Calculated properties

| Crystal | Space group | System | observed | Theory | Remark | Calculated band gap [eV] |
|---|---|---|---|---|---|---|
| SnSi5 | P3m1 | (0001) biaxial strain, ε = +1.2% | - | DFT-LDA | - | 0.18 |
| TaVCo6 | P-6m2 | - | - | LDA (VWN) | - | 0.00 |
| SnGeSi4 | Imm2 | (001) biaxial strain, ε = +0.5% | - | DFT (PBEsol) | - | 0.19 |
| In4GaAlAs6 | Cm | - | - | r2SCANh | - | 0.91 |
| WMoSe4 | P-6m2 | - | Mo0.5W0.5Se2 (monolayer, P63/mmc): optical gap = 1.65 eV (monolayer, 12 K, photoluminescence) | HSE06 hybrid DFT | - | 1.40 |
| CaTiO2S | P4/mmm | - | - | HSE06 hybrid DFT | - | 2.17 |
| Ga5AlSb6 | P3m1 | - | - | AM05 | doubtful: the gap is so narrow that the bands may be crossed or inverted | 0.09 |
| Al2PSb | R3m | at 8 GPa | - | HSE06 hybrid DFT | - | 0.76 |
| Zr2TiSiO8 | I-4m2 | (001) biaxial strain, ε = +1% | - | DFT (PBE) | - | 3.51 |
| Rb2Mg8YLuSb8 | C2/m | +2% (001) biaxial strain, out-of-plane dimension fixed | - | DFT (PBEsol) | - | 0.31 |
| TaWCo6 | P4/mmm | (001) biaxial strain, ε = +0.8% | - | DFT (PBEsol) | - | 0.00 |
| Co2PI | P-6m2 | - | - | PW91 | - | 0.00 |
| Ba2ZrSi2O8 | P4bm | (001) biaxial strain, ε = +1.5% | - | DFT (PBE) | - | 4.39 |
| Ga4Te3Se | P3m1 | - | - | HSE06@PBE | - | 0.88 |
| CdSnS2 | P-6m2 | - | - | rev-vdW-DF2 | - | 0.26 |
| zinc-blende aluminium arsenide | F-43m | (110) biaxial strain, ε = -3% | unstrained AlAs (F-43m): band gap = 2.17 eV (indirect, approximate) | AM05 | - | 0.91 |
| LiCl | P63mc | - | LiCl (Fm-3m): band gap = 9.4 eV | HSE06@PBE | - | 7.18 |
| rhombohedral Bi2Se3 | R-3m | - | band gap = 0.3 eV (rhombohedral, single crystal) | PBE+D3 | - | 0.19 |
| La3FeAl2O9 | P4/mmm | - | - | WC | - | 0.00 |
| Sn4SSe3 | Cm | - | Sn4SSe3 (alloy, Pnma): band gap = 0.99 eV (77 K) | HSE06 hybrid DFT | doubtful: the step to a band edge, which was taken from another method's bands, may not hold here | 0.00 |
| orthorhombic perovskite barium titanium oxide | - | - | BaTiO3 (P4mm): band gap = 3.4 eV | GW (G₀W₀@LDA) | - | 3.79 |
| rock-salt PbSe | Fm-3m | - | band gap = 0.28 eV (cubic) | PBEsol0 | - | 1.38 |
| hafnium zirconate | P-4m2 | - | - | GW (G₀W₀@PBE) | - | 5.90 |
| zirconium disulphide | - | nanosheet, lattice parameters set to TaS2 values | - | DFT (PBEsol) | - | 0.00 |
| BAlN2 | P3m1 | - | - | GW (G₀W₀@PBE) | - | 5.57 |
| brannerite-type zinc metavanadate | C2/m | at 4 GPa | ZnV2O6 (C2/m) at ambient pressure: band gap = 2.09 eV (powder, diffuse reflectance) | HSE06 hybrid DFT | - | 3.47 |
| GeSb2Se4 | - | sheet | - | HSE06@PBE | - | 0.52 |
| HfZrMo4N6 | P312 | - | - | r2SCAN meta-GGA | - | 0.00 |
| dichromium pentafluoride | C2/c | [010] axis strained uniaxially by -0.75% | - | revPBE | - | 0.25 |
| In3GaSe4 | P3m1 | - | - | PBE0@PBE | - | 1.61 |
| indium sesquioxide | R-3c | at 15 GPa | In2O3 (corundum (α), R-3c) at ambient pressure: optical gap = 3.7 eV | HSE06@PBE | - | 3.20 |
| SnSSe | P3m1 | P3m1 ordering, 20% unlike pairs | SnSSe (alloy, P-3m1): band gap = 1.59 eV (nanostructure, diffuse reflectance) | HSE06@PBE | - | 1.33 |